MgSiN2 [P3m1], (11-20) surface, 7.8 Å film | PBE0@PBE | calculated energy band gap 3.71 eV; vs expt.: bulk MgSiN2 (wurtzite-type superstructure, orthorhombic, Pna21): band gap 5.6 eV (powder, X-ray absorption and emission spectroscopy)
PtSiZr [Pnma, orthorhombic], neutral antisite silicon on the platinum sublattice, 24-site supercell | DFT (r2SCAN) | average outward relaxation of the first-neighbor shell around the defect 0.002 Å | greatest distance moved by any host atom 0.227 Å
2H-carborundum | HSE06+D4 | calculated widest DOS gap near the Fermi level EF 3.186 eV | calculated energy gap between occupied and unoccupied states 3.186 eV; vs expt.: band gap 3.3 eV (2H, indirect)
Ge6SiC [P3m1], Mn substituting for Si, 1 in 4 | DFT (PBE) | a-axis lattice constant 3.835 Å | cell length c 12.86 Å | average bond length at the dopant site (4 nearest neighbors) 2.401 Å | relative change in volume per atom 0.084 %
ZnSiN2 [R3m], (11-20) surface, 9.3 Å film | DFT (r2SCAN) | E_vac − E_CBM 4.12 eV
MgO3Zn2 (010) [Imm2, orthorhombic], thickness t = 4.9 Å | HSE06@PBE | calculated Eg^dir 3.864 eV; vs expt.: MgO3Zn2 (alloy, P63mc): band gap 3.99 eV (film, optical transmission)
Bi2Li3Y (10-10) [P-3m1, trigonal], thickness t = 16.1 Å | DFT (PBEsol) (remark: doubtful) | electronic density of states near the Fermi level (within about 0.2 eV) 0.110 states/eV per atom
TiO2 (titanium(IV) oxide), film with its surfaces parallel to the (001) planes, ~9 Å thick, outermost O replaced by Se | DFT (PBE) | magnetic moment 0.09 Bohr magnetons per atom
GaN, (110) film, about 8 Å thick | DFT (PBE) | E_vac − E_CBM 4.32 eV
rock-salt YN [Fm-3m] | DFT-LDA | average volume per atom 14.0 Å^3/atom; vs expt.: volume 14.65 Å³/atom (diffraction)
As2GaIn2Sb [Imm2, orthorhombic] | DFT (r2SCAN) | average volume per atom 28.5 Å^3/atom
MoReS4 [Pm, monoclinic], 2D form, 2-layer slab | LDA+SOC | electronic density of states near the Fermi level (within about 0.2 eV) 0.482 states/eV per atom
CGeRe2Y [Cmcm, orthorhombic] | PET-OMat-S (machine-learned potential) | bulk modulus B 190 GPa
LuYIr6BC3 [P-6m2] | RPBE (remark: doubtful: the cell and its end members may not have kept one structure) | mixing energy relative to LuYIr6B4 and LuYIr6C4 in the P6/mmm structure -4.416 meV/atom
Al3In [I4/mmm, tetragonal] | r²SCAN+D3(BJ) | electronic density of states near the Fermi level (within about 0.4 eV) 0.385 states/eV per atom
NZr2 [P4_2/mnm, tetragonal] | DFT-LDA | electronic density of states near the Fermi level (within about 0.2 eV) 0.528 states/eV per atom
Mo3PtTe8 [Pmm2, orthorhombic] | rVV10 | E_f -0.10 eV atom⁻¹
galena (lead monosulfide), (001) surface, thickness t = 15.0 Å | WC | specific surface energy 0.32 J m-2
AsLaPPd2 [I4mm, tetragonal] | DFT (PBEsol) | electronic density of states near the Fermi level (within about 0.4 eV) 0.340 states/eV per atom
AuCu3Sn4 [P-3m1] | DFT (PBE) | average volume per atom 20.4 Å^3/atom
GaMn2Si (100) [Pmn2_1, orthorhombic], thickness t = 5.8 Å | DFT (PBE) (remark: doubtful) | electronic density of states near the Fermi level (within about 0.2 eV) 0.573 states/eV per atom
VSe2 [P-3m1] | DFT (r2SCAN) | magnetic moment 0.34 Bohr magnetons per atom
GeSb2S2Te2 [R3m], sheet, 1 layer | r²SCAN+rVV10 | calculated energy band gap 1.00 eV
Si6TaW2 [C2/m, monoclinic] | r²SCAN+SOC (remark: doubtful: it includes the strain energy of another functional's geometry) | E_f -0.32 eV atom⁻¹